Formula  Space group  System  Method  Remark  Result  experimental value
GeSi2  Imma  (010) surface, 11.7 Å film, hydrogen-capped  DFT (PBE)  -  calculated smallest valence-to-conduction band gap at the same k-point 0.926 eV  -
CoF3  R-3c  (10-10) surface, 5.9 Å film  DFT (PBE)  not the ground state  surface energy per unit area 0.2 J/m2  -
rhombohedral ordered In0.5Ga0.5P0.5As0.5  R3m  (11-20) facet, 4.1 Å thick film  HSE06@PBE  -  calculated VBM–CBM gap 2.4 eV  -
RuPdZnPb  P4mm  neutral Zn-on-Pb antisite, 32-atom cell, from the pure elements  r2SCAN meta-GGA  doubtful: it includes the strain energy of another functional's geometry  defect formation enthalpy ΔHf -1.1 eV  -
trigonal ordered Hg0.5Zn0.5S0.5Te0.5  P3m1  Ga_Hg (next to 4 S), 1 in every 8 substituted  DFT (PBEsol)  -  cell parameter a 4.232 Å; unit-cell edge length c 13.66 Å; average nearest-neighbor distance at the 4-coordinate dopant site 2.355 Å; per-atom volume change ΔV/V0 -0.660 %  -
trigonal Al2NP  P3m1  neutral P_N, periodic cell with 72 atoms  HSE03  -  calculated energy gap between occupied and unoccupied states 0.151 eV  -
monoclinic AlSc3YN5  Cm  -  DFT (PBEsol)  -  V/N 11 Å³ per atom  -
cubic MoOSe  P213  neutral V_Se, 24 atoms per supercell, pure elements as reference  PET-OMAD-S (machine-learned potential)  -  defect formation enthalpy ΔHf 1.4 eV  -
monoclinic In2Sc2YN5  Cm  neutral V_Sc (site 2 of 2), 30 atoms per supercell, pure elements as reference  MACE-MPA-0 (machine-learned potential)  -  defect formation enthalpy ΔHf 6.8 eV  -
monoclinic ordered Sn0.25Ge0.25Si0.5O2  Pm  -  MACE-MPA-0+D3(BJ) (machine-learned potential)  -  GH 144.8 GPa; polycrystalline Young's modulus (Hill) 361.7 GPa; highest Γ-point phonon frequency of the simulation cell 877.3 cm⁻¹; energy of mixing ΔE_mix (reference states: SnSiO4 and GeSiO4, both in space group Pmn21) 15.48 meV per atom  -
Pt2GeSi  P21/m  (010) surface, 5.5 Å film  DFT (PBE)  -  work function φ 4.7 eV  -
P  -  Sb substituting for P in a sheet, 3.12% Sb  WC  doubtful  ionization potential (IP) 6.0 eV  -
ZnSe  -  Ga_Zn, 1 in every 16 substituted  DFT-LDA  doubtful: it includes the strain energy of another functional's geometry  ΔE_sub 1.4 eV  -
rhombohedral TaTiSi2  R-3m  neutral V_Si, periodic cell with 28 atoms  DFT (PBE)  -  mean outward relaxation of the nearest neighbours around the defect 0.033 Å; greatest distance moved by any host atom 0.045 Å  -
Mo  -  (110) facet, 6.7 Å thick film  r2SCAN+SOC  -  work function φ 4.7 eV  work function 4.95 eV ((110) face)
hexagonal Zn5Cd  P-6m2  neutral V_Cd, periodic cell with 24 atoms  r2SCAN meta-GGA  -  DOS within ~0.4 eV of EF 0.255 states/eV per atom  -
InAs  -  (110) film, with a thickness of about 11 Å  DFT (PBE)  -  electron affinity χ 4.2 eV  -
orthorhombic Sn4Pd  Ccce  (001) facet, 9.6 Å thick film  vdW-DF-cx  doubtful: it includes the strain energy of another functional's geometry  surface energy per unit area 0.9 J/m2  -
AlAs  -  (10-10) film, approximately 14 Å thick, with P on the outermost As sites  HSE06 hybrid DFT  -  ionization potential (IP) 5.9 eV  -
B20 CoSi  P213  (001) facet, 6.6 Å thick film  rSCAN  doubtful: it includes the strain energy of another functional's geometry  surface energy per unit area 2.0 J/m2  -
monoclinic ordered Ga0.25Al0.75N  Cm  Si_Ga (site 1 of 2), 1 in every 4 substituted  LAK  doubtful: it includes the strain energy of another functional's geometry  ΔE_sub 2.0 eV  -
rhombohedral ordered Sc0.5Ga0.5N  R-3m  neutral V_Sc, 28 atoms per supercell, pure elements as reference  MACE-MPA-0 (machine-learned potential)  -  defect formation enthalpy ΔHf 5.0 eV  -
InGaS2  R3m  -  PBE+D3(BJ)  -  cell parameter a 3.725 Å; unit-cell edge length c 23.70 Å  -
orthorhombic ordered Sn0.1875Si0.1875Ge0.625  Imm2  Mn_Sn (next to 2 Ge and 2 Si), 1 in every 6 substituted  r2SCAN+rVV10  doubtful: the moment doesn't fit the electron count, so bands are partly filled on this k-mesh  total spin moment per cell 3.596 Bohr magnetons; maximum local spin moment 3.707 Bohr magnetons  -
orthorhombic Al2CuAg2  Immm  (001) facet, 20.4 Å thick film  DFT (PBE)  doubtful  DOS within ~0.2 eV of EF 0.421 states/eV per atom  -
monoclinic MnSbS2Br  C2/m  (010) facet, 7.6 Å thick film  PET-OMat-S (machine-learned potential)  -  surface energy per unit area 0.3 J/m2  -
SnNiZr half-Heusler  -  (110) facet, 4.3 Å thick film  DFT-LDA  -  ionization potential (IP) 4.4 eV  -
monoclinic Sn2AuCu2Mn3  Pm  -  DFT (PBE)  -  calculated VBM–CBM gap 0.0 eV  -
BaGa4Sn  P3m1  -  PET-OMat-S (machine-learned potential)  -  V/N 25 Å³ per atom  -
Be12Pt  I4/mmm  neutral Be vacancy (site 2 of 3), 52-atom cell  r2SCAN meta-GGA  -  DOS within ~0.4 eV of EF 0.139 states/eV per atom  -
tetragonal Al8Pd4Th  I4/mmm  Zn_Pd, Zn doping level: 6.25%  r2SCAN meta-GGA  -  cell parameter a 8.896 Å; unit-cell edge length c 5.391 Å; average nearest-neighbor distance at the 10-coordinate dopant site 2.698 Å; per-atom volume change ΔV/V0 0.055 %  -
monoclinic AlCl3  C2/m  sheet, 3-layer-thick film  PBE+D3  -  calculated smallest valence-to-conduction band gap at the same k-point 5.299 eV  -